Experiment gives LaLuO3 (Pnma) an optical gap of 5.6 eV (at an unstated temperature, on a single crystal). Within revPBE, lanthanum lutetium oxide (P3m1, No. 156) (+2.25% shear deformation between [0001] and [1-100]) is found to have a calculated minimum direct band gap of 4.445 eV.